Computed values

We ran DFT (PBE) on rock-salt titanium carbide (Fm-3m, #225) and found that its formation energy is -0.88 eV per atom. Experimentally, it has a formation enthalpy of -183.5 kJ/mol, or -0.9509 eV/atom (298 K). When WMoO6 (Pmm2) is calculated with DFT-LDA (remark: doubtful: it includes the strain energy of another functional's geometry), the formation energy is -2.37 eV per atom. When RbPbI2Br (P4/mmm) is calculated with PET-OMat-S (machine-learned potential), the formation energy is -1.17 eV per atom. When Cd4STe3 (Pm) is calculated with revTPSS (remark: doubtful: it includes the strain energy of another functional's geometry), the formation energy is -0.30 eV per atom. When Heusler Co2FeGe (Fm-3m) is calculated with SevenNet-l3i5 (machine-learned potential), the formation energy is -0.23 eV per atom. Experimentally, it has a formation enthalpy of -46.39 kJ/mol (powder, 298 K, high-temperature direct synthesis calorimetry). We ran DFT (PBEsol) on InGaS3 (C2/m, #12) and found that its formation energy is -0.53 eV per atom. When Pb2Ga2Te5 (Cm, #8) is calculated with DFT (PBEsol), the formation energy is -0.18 eV per atom. We ran revPBE on Ru2FeTa (Fm-3m, #225) (remark: doubtful: it includes the strain energy of another functional's geometry) and found that its formation energy is -0.20 eV per atom.